Crystal; Symmetry; Case; Method; Remark; Result; lab value
trigonal intermetallic CoAg2AuIn2; P3m1, #156; -; r2SCAN meta-GGA; -; volume per atom 17.9 Å³ per atom; -
tetragonal barium vanadium oxide (Ba3V2O7); I4/mmm, #139; NM calculation; r2SCAN meta-GGA; -; "density of states N(E) averaged over approximately EF ± 0.4 eV 0.361 states/eV per atom; total energy referenced to the ferromagnetically initialised calculation 147.9 meV per V atom"; -
cubic LaInO3; -; -; mBJ; -; median optical excitation energy 7.115 eV; -
rhombohedral BaLaNO; R3m, #160; biaxially strained by -1.6% in the (0001) plane; r2SCAN meta-GGA; -; electron effective mass 0.61 m₀; -
tetragonal AuCuHgSnTe4; I-4, #82; -; r2SCAN meta-GGA; -; "crystal density 7.138 g/cm3; avg. NN distance rNN 2.657 Å; a 6.367 Å; unit-cell edge length c 12.51 Å; mean distance d_avg of the 4 nearest atoms from the Au site 2.734 Å"; -
triclinic C10H8Br2F2N2Pd; P-1, #2; -; HSE06 hybrid DFT; -; computed lowest direct band-gap energy E_dir 3.815 eV; -
FeWS2Se2; C2/m; -; rVV10; -; lowest optical phonon frequency at Γ (imaginary shown as negative) -145.6 cm^-1; -
orthorhombic Rb2SiAsP; Ima2, #46; -; r2SCAN meta-GGA; -; hole eff. mass (directional harmonic avg.) 0.852 m₀; -
CdPb5S2Se4; P1; -; HSE06 hybrid DFT; -; computed lowest direct band-gap energy E_dir 1.012 eV; -
trigonal HgCdSSe; P3m1, #156; -; Stillinger-Weber (force field); -; "Voigt–Reuss–Hill shear modulus 27.75 GPa; Young's modulus (Voigt–Reuss–Hill average) 72.10 GPa; second-order elastic constant C11 99.89 GPa; second-order elastic constant C12 42.83 GPa; second-order elastic constant C13 37.82 GPa; second-order elastic constant C33 102.1 GPa"; -
Ta5V2; R-3m; -; HSE06 hybrid DFT; doubtful: it includes the strain energy of another functional's geometry; enthalpy of formation 0.03 eV atom⁻¹; -
monoclinic C6Cl2N2S4; P2_1/c, #14; -; DFT-LDA; doubtful; hole eff. mass (directional harmonic avg.) 3.447 m₀; -
YTiTaO6; P42nm; -; PET-OMat-S (machine-learned potential); -; lowest optical phonon frequency at Γ (imaginary shown as negative) -47.32 cm^-1; -
MgPtNiIn; F-43m; -; HSE06 hybrid DFT; -; computed E_gap 0.00 eV; -
tetragonal intermetallic Ir2PdZn5; I4/mmm, #139; -; vdW-DF-C09; -; density of states N(E) averaged over approximately EF ± 0.2 eV 0.267 states/eV per atom; -
orthorhombic lead zirconium titanium oxide (Pb2ZrTiO6); Pmm2, #25; biaxially strained by +1.5% in the (001) plane; PBE0; -; computed E_gap 4.11 eV; -
tetragonal intermetallic Sc5Rh4Cu; P4/mmm, #123; -; MACE-MPA-0 (machine-learned potential); -; volume per atom 16.9 Å³ per atom; -
orthorhombic barium praseodymium aluminum oxide (BaPrAlO4); Cmcm, #63; -; PBEsol+SOC; -; "largest atomic spin magnetic moment 1.861 μB; max. abs. orbital moment on a single atom 1.432 μB; total energy with respect to the I4mm-ordered phase 19.25 meV/atom"; -
B19 VPt; -; -; r2SCAN meta-GGA; -; maximum first-shell V–neighbour separation r_max 2.783 Å; -
cubic intermetallic Mn3Sn; Pm-3n, #223; -; r2SCAN meta-GGA; not the ground state; "crystal density 6.985 g/cm3; avg. NN distance rNN 2.639 Å; a 5.127 Å; shortest interatomic distance involving Sn 2.866 Å"; -
rhombohedral LuBiC3N6; R3, #146; +2% biaxial (0001) strain at constant perpendicular cell length; r2SCAN meta-GGA; -; "energy relative to the unstrained structure 3.105 meV/atom; mean in-plane normal stress in the tension-positive convention 1.907 GPa"; -
orthorhombic CaB4O7; Cmcm, #63; biaxially strained by +3.6% in the (001) plane; r2SCAN meta-GGA; -; "hole eff. mass (directional harmonic avg.) 2.598 m₀; energy relative to the unstrained structure 23.84 meV/atom; mean in-plane normal stress in the tension-positive convention 10.17 GPa"; -
trigonal GeAs4STe6; P-3m1, #164; biaxially strained by +1% in the (0001) plane; r²SCAN0; -; computed E_gap 1.06 eV; -
AsSeBr; P63mc; -; PBEsol+D3; -; electron effective mass 0.44 m₀; -
rhombohedral RuPd3GeSi3; R3, #146; -; MACE-MPA-0 (machine-learned potential); -; lowest optical phonon frequency at Γ (imaginary shown as negative) 36.23 cm^-1; -
SiO2; P21/c; -1.5% biaxial strain in the (100) plane; DD-RSH-CAM; -; computed lowest direct band-gap energy E_dir 10.96 eV; unstrained SiO2 (P42/mnm): optical gap = 8.75 eV (single crystal, 290 K, optical absorption threshold)
cubic zinc indium oxide (Zn6InO8); Fm-3m, #225; -; r2SCAN meta-GGA; doubtful: the average over energy may be far from the value at the Fermi level itself, and can even change the other way; density of states N(E) averaged over approximately EF ± 0.4 eV 0.301 states/eV per atom; -
L12 Cu3Ag; -; -; HSE06 hybrid DFT; -; enthalpy of formation 0.06 eV atom⁻¹; -
triclinic C6H16Cu2N2O12; P-1, #2; -; rVV10; -; volume per atom 9.2 Å³ per atom; volume = 9.22 Å³/atom (293 K, diffraction)
chalcopyrite CdGeAs2; I-42d; +1.5% biaxial strain in the (110) plane, other dimensions held; DFT (PBEsol); -; "energy relative to the unstrained structure 4.670 meV/atom; mean in-plane normal stress in the tension-positive convention 2.021 GPa"; -
hexagonal ZnTe; P6_3mc, #186; -; TASK; -; electron effective mass 0.15 m₀; ZnTe (F-43m): electron mass = 0.12 m_e (average weighted mass)
cubic calcium nickel oxide (CaNiO3); Pm-3m, #221; -; HSE12s; doubtful; magnetization M 0.00 μ_B/atom; -